Computed values

1. NaLi2Bi3S6 [C2/m], -1.5% biaxial strain in the (010) plane: GGA-PBE V/N 22.2 A^3/atom
2. cubic perovskite potassium niobate: r2SCAN meta-GGA (remark: doubtful: it includes the strain energy of another functional's geometry) enthalpy of formation -2.79 eV/atom; vs measured: KNbO3 (orthorhombic perovskite, Amm2): formation enthalpy -1336 kJ/mol, or -2.769 eV/atom (powder, 298 K, oxide melt solution calorimetry with thermochemical cycle)
3. AgCu2Al [F-43m]: r2SCAN meta-GGA electronic density of states near the Fermi level (within about 0.2 eV) 0.258 states/eV per atom, mean magnitude of the group velocity on the Fermi surface 12.92 10⁵ m/s
4. rhombohedral SnPbSeTe [R3m]: DFT-LDA V/N 28.7 A^3/atom
5. tetragonal copper tin phosphide CuSnP₂ [I4̄2d]: PET-OMat-S (machine-learned potential) V/N 21.6 A^3/atom
6. CdBr2, sheet, -0.75% biaxial strain in its plane: GGA-PBEsol frequency of the lowest Γ-point optical mode (negative values denote imaginary frequencies) 75.19 1/cm
7. rhombohedral CuSbOSe [R3m]: PBE0 calculated min. direct gap 2.558 eV
8. Y3Au4 [R-3]: SevenNet-0 (machine-learned potential) enthalpy of formation -0.91 eV/atom
9. zinc-blende GaAs [F-43m], -0.8% biaxial strain in the (001) plane: Tersoff (force field) (remark: without LO-TO splitting) highest-frequency Γ mode without LO–TO splitting 356 1/cm; vs measured: unstrained GaAs (F-43m): highest zone-centre phonon 269 cm⁻¹ (far-infrared ellipsometry)
10. Zn2SSe [P3m1], at 2 GPa: HSE06 hybrid DFT calculated band-gap energy 2.85 eV
11. monoclinic IrNi₃Ge₂Si₂ [Pm], at a pressure of 3 GPa: GGA-PBEsol calculated band-gap energy 0.00 eV
12. tetragonal CuGaO₂ (copper gallium oxide) [P4mm]: DFT-LDA electronic density of states near the Fermi level (within about 0.2 eV) 0.319 states/eV per atom, mean magnitude of the group velocity on the Fermi surface 5.695 10⁵ m/s
13. orthorhombic platinum nickel germanide PtNiGe₂ [Pmc2₁], +2.4% (001) biaxial strain: GGA-PBE lattice parameter a 3.684 Å, cell length b 6.206 Å, c 5.472 Å, ρ_calc 10.59 g cm⁻³, mean nearest-neighbour distance 2.437 Å, shortest Ge–neighbor distance in the first coordination shell 2.420 Å
14. tetragonal Ti₃Ta₃C₄N₂ [P4mm]: GGA-PBE V/N 10.6 A^3/atom
15. trigonal Sc₂Ge₂Se₂S₃ [P3m1], +1% equibiaxial strain in (0001), other strain components zero: DFT-LDA strain energy per atom 1.890 meV per atom, direction-averaged in-plane stress σ_ip (positive for tension) 1.453 GPa
16. KSn2Cl5 [I4/mcm]: GGA-PBE frequency of the lowest Γ-point optical mode (negative values denote imaginary frequencies) -32.78 1/cm, relative permittivity ε_r (electronic contribution, averaged over directions) 3.878, n_avg (long-wavelength limit, mean over directions) 1.969, signed birefringence (n_ε − n_ω) -0.284